Simulation summary

Calculations on CdAl2O4 in Imma with DFT-PBEsol yield a volume of 10.6 Å³/atom.
With DFT (r2SCAN), we obtain for trigonal Sn3Zn2CdS3Se3 in P31m, No. 157 a volume of 29.1 Å³/atom.
Calculations on hexagonal IrCo7 in P-6m2, No. 187 with DFT-PBEsol yield a volume of 11.1 Å³/atom.
With DFT-PBEsol, we obtain for orthorhombic Ru5Pt in Pmmn, No. 59 (+1.5% biaxial strain parallel to (001)) a volume of 13.9 Å³/atom.
Calculations on chalcopyrite zinc tin phosphide in I-42d, No. 122 (-3% uniaxial strain parallel to [001]) with PBE+D3(BJ) yield a volume of 22.6 Å³/atom.
Calculations on monoclinic NbW2Mo3 in C2/m, No. 12 (-0.8% biaxial strain parallel to (001)) with DFT (LDA) yield a volume of 15.3 Å³/atom.
With PET-MAD-S 1.6+D3(BJ) (machine-learned potential), we obtain for trigonal tellurium in P3_121, No. 152 a volume of 34.9 Å³/atom. Experimentally, Te (P3121) has a volume of 33.99 Å³/atom (diffraction).
With PET-OMAD-S+D3(BJ) (machine-learned potential), we obtain for trigonal TiSnS4 in P3m1, No. 156 a volume of 19.3 Å³/atom.
With DFT-PBE, we obtain for cubic FeAg3 in Pm-3m, No. 221 (remark: not the ground state) a volume of 16.8 Å³/atom.
Calculations on tetragonal CoNiSi4 in P4/mmm, No. 123 with DFT-PBE yield a volume of 13.0 Å³/atom.
Calculations on trigonal CoZnO2 in P3m1, No. 156 (antiferromagnetic order between adjacent (0001) planes) with DFT-PBEsol yield a volume of 11.5 Å³/atom.
Calculations on Al2NP in P3m1 with WC yield a volume of 15.2 Å³/atom.
Calculations on tetragonal Ga3AsSb2 in I-4m2, No. 119 (-1.5% biaxial strain parallel to (001)) with DFT (LDA) yield a volume of 25.5 Å³/atom.
Calculations on orthorhombic Pb3CdSn2S6 in Cmmm, No. 65 (+1.5% biaxial strain parallel to (100)) with DFT-PBEsol yield a volume of 24.8 Å³/atom.
Calculations on orthorhombic Ca2ZnF6 in Immm, No. 71 with SevenNet-0 (machine-learned potential) yield a volume of 12.9 Å³/atom.
Calculations on trigonal HfSi3C2Ge2 in P3m1, No. 156 with rev-vdW-DF2 yield a volume of 15.4 Å³/atom.
With SevenNet-l3i5+D3(BJ) (machine-learned potential), we obtain for orthorhombic InAl3As4 in Amm2, No. 38 (-1.5% biaxial strain parallel to (010)) a volume of 23.8 Å³/atom.
With DFT-PBEsol, we obtain for hexagonal MoC (molybdenum monocarbide) in P6_3/mmc, No. 194 a volume of 11.8 Å³/atom.
Calculations on hexagonal MoSiC2 in P6_3mc, No. 186 (at 5 GPa) with PET-OMAD-S (machine-learned potential) yield a volume of 11.2 Å³/atom.
Calculations on orthorhombic HfWTi2O8 in Pmm2, No. 25 (+1.5% biaxial strain parallel to (001)) with PET-MAD-S 1.6 (machine-learned potential) (remark: doubtful: it relaxed to a cell whose proportions differ from the given one's by over 8%) yield a volume of 17.4 Å³/atom.
Calculations on orthorhombic MgZnO2 in Pmn2_1, No. 31 (+1.5% uniaxial strain parallel to [001]) with MACE-MPA-0 (machine-learned potential) yield a volume of 12.3 Å³/atom.
With DFT-PBE, we obtain for hexagonal Hf4AlN3 in P6_3/mmc, No. 194 (+1.5% biaxial strain parallel to (0001)) a volume of 14.0 Å³/atom.
With DFT-PBE, we obtain for ScGaO3 in R3c a volume of 11.0 Å³/atom.
With DFT (r2SCAN), we obtain for trigonal InAl2Sb3 in P3m1, No. 156 a volume of 31.3 Å³/atom.
With DFT-PBEsol, we obtain for rhombohedral Ta4OsFe2Ir in R-3m, No. 166 (-2.4% uniaxial strain parallel to [0001]) a volume of 15.0 Å³/atom.
Calculations on orthorhombic RuTiS4 in Cmmm, No. 65 (at 2.5 GPa) with MACE-MPA-0 (machine-learned potential) yield a volume of 18.2 Å³/atom.
With PET-MAD-S 1.6 (machine-learned potential), we obtain for cubic rubidium selenide (+1.6% biaxial strain parallel to (110)) a volume of 44.0 Å³/atom. Experimentally, unstrained Rb2Se (Fm-3m) has a volume of 42.97 Å³/atom (diffraction).
Calculations on calcite-type SrCO3 in R-3c with PET-MAD-S 1.6 (machine-learned potential) yield a volume of 14.4 Å³/atom. Experiment gives SrCO3 (Pnma) a volume of 12.76 Å³/atom (diffraction).
Calculations on monoclinic HfTiC2 in C2/m, No. 12 (+1.2% biaxial strain parallel to (100)) with PET-OMAD-S (machine-learned potential) yield a volume of 11.3 Å³/atom.
Calculations on orthorhombic BaPbSn2O6 in Amm2, No. 38 (+2% biaxial strain parallel to (001)) with optB88-vdW yield a volume of 15.1 Å³/atom.
Calculations on 2H-silver cobalt oxide (+0.75% biaxial strain parallel to (0001)) with DFT (r2SCAN) yield a volume of 11.0 Å³/atom.
Calculations on tetragonal CdSnO2 in P4/nmm, No. 129 (at 3 GPa) with rev-vdW-DF2 yield a volume of 15.3 Å³/atom.